{"compound": "Mo3WO12", "space_group": "Cm", "system": "+2.4% biaxial strain in the (001) plane, other dimensions held", "method": "DFT-PBEsol", "calculated band gap [eV]": 1.48}
{"compound": "LaIr₃Ni₂", "space_group": "#191", "method": "DFT-HSE06", "calculated band gap [eV]": 0.00}
{"compound": "MgZn3Se4", "space_group": "Amm2", "method": "HLE17", "calculated band gap [eV]": 2.51}
{"compound": "Ta₂VPd₉", "space_group": "#164", "method": "DFT-r2SCAN", "calculated band gap [eV]": 0.00}
{"compound": "lanthanum fluoride selenide", "space_group": "#63", "method": "DFT-r2SCAN", "calculated band gap [eV]": 2.90, "measured": "LaSeF (P4/nmm): band gap 2.3 eV (powder, diffuse reflectance)"}
{"compound": "La3In2", "space_group": "Immm", "method": "HSEsol+SOC", "calculated band gap [eV]": 0.00}
{"compound": "boron monosulfide", "space_group": "#160", "method": "DD-r2SCANH", "calculated band gap [eV]": 3.28, "measured": "BS (rhombohedral layered r-BS, R-3m): band gap 3.1 eV (powder, 300 K, UV-visible absorption spectroscopy)"}
{"compound": "scheelite-type zirconium germanate", "method": "DFT (LDA)", "calculated band gap [eV]": 3.96}